DFT results

the copper magnesium nickel oxide Cu2Mg3Ni2O8 in #12 was studied in r2SCAN, where its net spin moment equals 0.00 μ_B/atom.

Cs2MnO4 in Pnma was studied in r2SCAN+U (remark: the magnetic order is undecided), where its net spin moment equals 0.14 μ_B/atom.

Within PBE, the lithium yttrium nickel phosphide LiYNi2P2 in #164 is found to have a net spin moment of 0.00 μ_B/atom.

AgWF8 in P63mc was studied in r2SCAN+U, where its net spin moment equals 0.00 μ_B/atom.

the yttrium silver selenide YAgSe2 in #141 was studied in HSEsol, where its net spin moment equals 0.00 μ_B/atom.

Within r2SCAN+U, KMnCl2F in P4/mmm is found to have a net spin moment of 0.00 μ_B/atom.

L10 VIr was studied in r2SCAN, where its net spin moment equals 0.00 μ_B/atom.

Pb2TiReO6 in I4/m was studied in r2SCAN, where its net spin moment equals 0.00 μ_B/atom.

Within PBE, the lithium niobium fluoride Li2NbF6 in #162 is found to have a net spin moment of 0.00 μ_B/atom.

cobalt(II) fluoride in #136 was studied in r2SCAN+U, where its net spin moment equals 0.00 μ_B/atom.

Within r2SCAN, the U-Ir-Al compound UIrAl in #189 is found to have a net spin moment of 0.00 μ_B/atom. Measurements on it find a saturation moment per atom of 0.32 μB (magnetization).

Within r2SCAN, Ag5Ge2Cl9 in #2 is found to have a net spin moment of 0.00 μ_B/atom.

Within r2SCAN, Lu2Ru2O7 in Fd-3m (remark: the magnetic order is undecided) is found to have a net spin moment of 0.00 μ_B/atom.

the lead yttrium silver selenide Pb2YAgSe4 in #65 was studied in r2SCAN, where its net spin moment equals 0.00 μ_B/atom.

the magnesium chromium rhenium oxide Mg3Cr2ReO8 in #115 was studied in r2SCAN, where its net spin moment equals 0.00 μ_B/atom.

Cd3SbTeSe3I in #186 was studied in r2SCAN+D4, where its net spin moment equals 0.00 μ_B/atom.

Within r2SCAN, the strontium scandium vanadium oxide Sr2ScVO6 in #225 is found to have a net spin moment of 0.00 μ_B/atom.

tungstenite (tungsten disulfide) in #194 was studied in r2SCAN+D4, where its net spin moment equals 0.00 μ_B/atom.

Within HSE06+D3, lutetium oxybromide in #166 is found to have a net spin moment of 0.00 μ_B/atom.

the Ba-Ag compound Ba2Ag17 in #166 was studied in r2SCAN+rVV10, where its net spin moment equals 0.00 μ_B/atom.

Within PBE, the barium copper scandium telluride BaCuScTe3 in #63 is found to have a net spin moment of 0.00 μ_B/atom.

Within r2SCAN, Hf3Cu10Al3 in Pm-3m is found to have a net spin moment of 0.00 μ_B/atom.

Within r2SCAN+U, CaCrF7 in Imma (remark: the magnetic order is undecided) is found to have a net spin moment of 0.11 μ_B/atom.

Within r2SCAN, the potassium lanthanum niobium oxide KLa2NbO6 in #12 is found to have a net spin moment of 0.00 μ_B/atom.